Simulation summary

## alpha′-Ag3In, under biaxial strain of -1.5% in the (001) plane, other dimensions fixed
DFT-PBEsol results
remark: without LO-TO splitting
top zone-centre optical mode: 171 cm⁻¹

## D022 TiAl3, at a pressure of 3 GPa
PET-OMat-S (machine-learned potential) results
remark: without LO-TO splitting
top zone-centre optical mode: 357 cm⁻¹

## B1 SrTe
PET-OMAD-S (machine-learned potential) results
remark: without LO-TO splitting
top zone-centre optical mode: 119 cm⁻¹

## strontium boride (SrB6) in Pm-3m
DFT-PBEsol results
remark: without LO-TO splitting
top zone-centre optical mode: 1230 cm⁻¹

## wurtzite BN
revPBE+D3(BJ) results
remark: without LO-TO splitting
top zone-centre optical mode: 1134 cm⁻¹
measured: BN (hexagonal, AA' stacking, P63/mmc): highest zone-centre phonon 1366 cm⁻¹ (Raman spectroscopy)

## tetragonal LiInO2
PET-OMAD-S (machine-learned potential) results
remark: without LO-TO splitting
top zone-centre optical mode: 555 cm⁻¹

## C in Fd-3m, +0.8% biaxial strain in the (001) plane
DFT-PBEsol results
remark: without LO-TO splitting
top zone-centre optical mode: 1293 cm⁻¹
measured: unstrained C (diamond, Fd-3m): highest zone-centre phonon 1331 cm⁻¹ (Raman)

## InVNAs in P3m1
DFT-PBEsol results
remark: doubtful; without LO-TO splitting
top zone-centre optical mode: 532 cm⁻¹

## CdZn2SSe2 in I-4m2, in the MgZn2SSe2 lattice
DFT-PBEsol results
remark: without LO-TO splitting
top zone-centre optical mode: 293 cm⁻¹

## iridium tin sulfide (Ir3Sn2S2) in R-3m
DFT (r2SCAN) results
remark: without LO-TO splitting
top zone-centre optical mode: 440 cm⁻¹

## rocksalt NaBr
PBEsol+D3(BJ) results
remark: without LO-TO splitting
top zone-centre optical mode: 159 cm⁻¹
measured: NaBr (Fm-3m): highest zone-centre phonon 135 cm⁻¹ (film, far-infrared transmission)

## intermetallic NiSn2 in P-3m1
DFT (r2SCAN) results
remark: without LO-TO splitting
top zone-centre optical mode: 197 cm⁻¹

## intermetallic TiRh3 in Pm-3m
DFT-PBEsol results
remark: without LO-TO splitting
top zone-centre optical mode: 226 cm⁻¹

## lanthanum phosphide (LaP) in P63/mmc
DFT-PBEsol results
remark: without LO-TO splitting
top zone-centre optical mode: 275 cm⁻¹

## hafnium tungsten carbide (HfWC) in P3m1
SevenNet-0 (machine-learned potential) results
remark: without LO-TO splitting
top zone-centre optical mode: 528 cm⁻¹

## magnesium oxide (MgO), +2% isotropic strain within the (110) plane
DFT-PBEsol results
remark: without LO-TO splitting
top zone-centre optical mode: 378 cm⁻¹
measured: unstrained MgO (rocksalt, Fm-3m): highest zone-centre phonon 396 cm⁻¹ (single crystal, 300 K, infrared spectroscopic ellipsometry)

## B2 NiAl
DFT-PBEsol results
remark: without LO-TO splitting
top zone-centre optical mode: 304 cm⁻¹

## zirconium ruthenium boride (Zr2RuB) in P63/mmc
DFT (r2SCAN) results
remark: without LO-TO splitting
top zone-centre optical mode: 525 cm⁻¹

## tungsten molybdenum silicide (WMoSi4) in P4/mmm
DFT-PBEsol results
remark: without LO-TO splitting
top zone-centre optical mode: 442 cm⁻¹

## Ga2NP in R3m
DFT-PBEsol results
remark: without LO-TO splitting
top zone-centre optical mode: 561 cm⁻¹

## B20 PtAl in P213, at a pressure of 2.5 GPa
DFT-PBEsol results
remark: without LO-TO splitting
top zone-centre optical mode: 354 cm⁻¹

## chalcopyrite NaPN2 in I-42d, +4.5% isotropic strain within the (001) plane
DFT-PBEsol results
remark: without LO-TO splitting
top zone-centre optical mode: 1042 cm⁻¹

## sodium bismuth sulfide (NaBiS2) in R-3m
PET-OMAD-S (machine-learned potential) results
remark: without LO-TO splitting
top zone-centre optical mode: 257 cm⁻¹

## NiAs-type MgSe
DFT-PBEsol results
remark: without LO-TO splitting
top zone-centre optical mode: 370 cm⁻¹